DFT results

1. D022 VAl3 (I4/mmm, No. 139): BEEF-vdW lattice parameter a 3.764 Å, unit-cell parameter c 8.298 Å; vs experimental value: a = 3.78, c = 8.33 Å (D0_22)
2. C15 ZrMo2: PBEsol lattice parameter a 7.530 Å; vs experimental value: a = 7.589 Å (C15 Laves, polycrystal, X-ray diffraction)
3. orthorhombic Sr2Bi2O5 (Pnma, No. 62): revPBE+D3 lattice parameter a 14.298 Å, lattice constant b 6.211 Å, unit-cell parameter c 7.642 Å; vs experimental value: a = 14.307 Å (powder XRD, on the paper's own axes)
4. BaFe12O19 (P63/mmc): LAK lattice parameter a 5.933 Å, unit-cell parameter c 23.346 Å; vs experimental value: a = 5.88, c = 23.19 Å (M-type hexaferrite, single crystal, bulk, flux grown, XRD)
5. orthorhombic Rb(H2SeO3)(HSeO3) (P2_12_12_1, No. 19): revTPSS lattice parameter a 6.055 Å, lattice constant b 6.526 Å, unit-cell parameter c 18.144 Å; vs experimental value: a = 5.899, b = 6.243, c = 17.909 Å (diffraction, on the paper's own axes)
6. jeppeite (K2Ti6O13) (C2/m): r²SCAN lattice parameter a 15.621 Å, lattice constant b 3.785 Å, unit-cell parameter c 9.135 Å, angle β between lattice vectors a and c 99.78 °
7. K2EuGeSe5 (P21/c): r²SCAN lattice parameter a 11.836 Å, unit-cell parameter c 8.885 Å, angle β between lattice vectors a and c 90.31 °
8. As2O5 (P212121): vdW-DF-cx lattice parameter a 4.665 Å, lattice constant b 8.463 Å, unit-cell parameter c 8.731 Å; vs experimental value: a = 4.626, b = 8.449, c = 8.646 Å (diffraction, on the paper's own axes)
9. cubic Yb2Ti2O7 (Fd-3m, No. 227): B3LYP lattice parameter a 10.084 Å; vs experimental value: a = 10.03 Å (pyrochlore)
10. monoclinic Ca4LaO(BO3)3 (Cm, No. 8): PBE lattice parameter a 8.206 Å, lattice constant b 16.208 Å, unit-cell parameter c 3.655 Å, angle β between lattice vectors a and c 101.43 °; vs experimental value: a = 8.168, b = 16.081, c = 3.63 Å (X-ray diffraction, on the paper's own axes)
11. inverse perovskite LiBaF3: r²SCAN0 lattice parameter a 3.962 Å; vs experimental value: a = 3.996 Å (inverse cubic perovskite, X-ray powder diffraction)
12. wurtzite MgTe: OFR2 lattice parameter a 4.544 Å, unit-cell parameter c 7.369 Å; vs experimental value: a = 4.52, c = 7.33 Å (wurtzite)
13. cubic Laves phase LaAl2: vdW-DF3-opt2 lattice parameter a 8.091 Å; vs experimental value: a = 8.153 Å (Cu2Mg type)
14. LaTi2Al20 (Fd-3m): vdW-DF2 lattice parameter a 14.948 Å; vs experimental value: a = 14.771 Å (298 K, diffraction)
15. PbVO2(SeO3)F (Pbca): LDA lattice parameter a 8.004 Å, lattice constant b 12.633 Å, unit-cell parameter c 9.618 Å; vs experimental value: a = 8.147, b = 13.026, c = 9.812 Å (293 K, diffraction, on the paper's own axes)
16. monoclinic AuSe (C2/m, No. 12): SCAN lattice parameter a 8.832 Å, lattice constant b 3.662 Å, unit-cell parameter c 6.301 Å, angle β between lattice vectors a and c 104.04 °; vs experimental value: a = 8.355, b = 3.663, c = 6.262 Å (X-ray diffraction, on the paper's own axes)